{"compound": "ilmenite NiTiO3", "space_group": "R-3", "system": "-1% uniaxial strain along [0001]", "experimental value": "unstrained NiTiO3 (R-3): saturation moment per atom 0.446 μB (in a saturating field, 1.5 K, pulsed-field magnetisation)", "method": "r²SCAN", "net moment [μB per atom]": 0.40}
{"compound": "Fe2CoMn3", "space_group": "P2/m", "system": "ε_biax = -1.5% in the (010) plane", "method": "GGA-PBEsol", "net moment [μB per atom]": 0.00}